[OFR2] SnSi₅ (P2/c) (remark: doubtful: it includes the strain energy of another functional's geometry): enthalpy of formation = 0.1 eV per atom
[DFT (LDA)] In3Ga4AlN8 (Pm) (remark: doubtful: it includes the strain energy of another functional's geometry): enthalpy of formation = -0.6 eV per atom
[MACE-MPA-0 (machine-learned potential)] Lu6TaO12 (R-3): enthalpy of formation = -3.6 eV per atom
[DFT-HSE06] Pb₂LiCuS₂F₂ (P-4m2) (remark: doubtful: it includes the strain energy of another functional's geometry): enthalpy of formation = -1.4 eV per atom
[PET-OMat-S (machine-learned potential)] W2PdPtNi2 (P4mm): enthalpy of formation = 0.0 eV per atom
[DFT-r2SCAN] MnPb₄S₂Te₃ (I4mm) (remark: doubtful: it includes the strain energy of another functional's geometry): enthalpy of formation = -0.5 eV per atom
[DFT-PBEsol] TiAg (Pm-3m): enthalpy of formation = 0.1 eV per atom [experiment: TiAg (P4/nmm): formation enthalpy -3.199 kJ/mol, or -0.01658 eV/atom (powder, direct synthesis calorimetry)]
[MACE-MPA-0 (machine-learned potential)] HfAg5 (P4/mmm): enthalpy of formation = 0.0 eV per atom
[rVV10] C₁₆H₁₀ZnN₄O₂ (P-1): enthalpy of formation = -0.2 eV per atom
[vdW-DF2] V₂MoO₆ (P-31m): enthalpy of formation = -2.6 eV per atom
[SevenNet-l3i5 (machine-learned potential)] Ni₉GaGe₂ (I4/mmm), I4/mmm site ordering, fraction of unlike pairs = 56%: enthalpy of formation = -0.3 eV per atom
[DFT-r2SCAN] Ti2Cr2N3 (I4/mmm): enthalpy of formation = -1.1 eV per atom